compound	space group	case	method	lattice constant a [Å]	lattice constant c [Å]	lab value
tetragonal potassium tetrabromoplatinate	P4/mmm	+2.4% biaxial strain in the (001) plane, indexed on the ordered cell	DFT-PBE	7.679	4.401	unstrained K2PtBr4 (P4/mmm): a = 7.35, c = 4.326 Å (cell quoted from ICSD 6063)